formula, symmetry, case, functional, result, experiment
2H-SiGe(112̄0) surface, -, "7.9 Å film, hydrogen-capped", GGA-PBEsol, CBM depth below vacuum 3.15 eV, -
Ga₂AlBN₄, Pm, "neutral Al antisite on the Ga site (site 2 of 2), 32-atom cell", PBEsol+D3(BJ), calculated widest band gap in the vicinity of the Fermi level 2.619 eV; calculated highest occupied to lowest unoccupied eigenvalue gap 2.619 eV, -
Si3C, P-4m2, "Co substituting for Si (next to 2 C), 1 in 24", WC, electronic density of states near the Fermi level (within about 0.4 eV) 0.248 states/eV per atom; electron spin polarization in an energy window around E_F -13.40 %; total spin magnetic moment of the cell 0.986 Bohr magnetons; maximum spin magnetic moment on a single atom 0.597 Bohr magnetons, -
indium(I) bromide, Cmcm, "2D sheet, 3 layers", LDA, ionization potential (IP) 4.75 eV, -
TiCrO₄, Cmmm, -, GGA-PBE, enthalpy of formation -2.44 eV/atom, -
CaZrO3, P3m1, "(11-20) surface, 7.1 Å film", HSE06@PBE, ionization potential (IP) 5.69 eV, -
WMoSi4, C2/m, "(100) surface, 12.1 Å film", PET-MAD-S 1.6 (machine-learned potential), surface energy γ 2.42 J/m², -
In₂NSb, P4̄m2, -, GGA-PBEsol, electronic density of states near the Fermi level (within about 0.4 eV) 0.443 states/eV per atom, -
iron selenide(101̄0) surface, P6₃/mmc, 6.4 Å film, GGA-PBEsol, avg. NN distance r_NN 2.417 Å; distance between the top and bottom atomic planes of the slab 5.278 Å; closest atom–atom distance 2.382 Å, -
2H-tungsten disulfide, -, "2D sheet, 1 layer", r²SCAN, ionization potential (IP) 5.91 eV, "WS2 (R3m): ionisation energy = 5.74 eV (film, 1 layer)"
Y3Au2, P4/mbm, "neutral H interstitial, 30-atom cell, Au-rich", MACE-MPA-0 (machine-learned potential), formation enthalpy -0.96 eV, -
Hf3ZrO8, Amm2, "neutral Hf interstitial, 24-atom cell", HSE06@PBE, calculated widest band gap in the vicinity of the Fermi level 3.133 eV; calculated highest occupied to lowest unoccupied eigenvalue gap 1.643 eV, -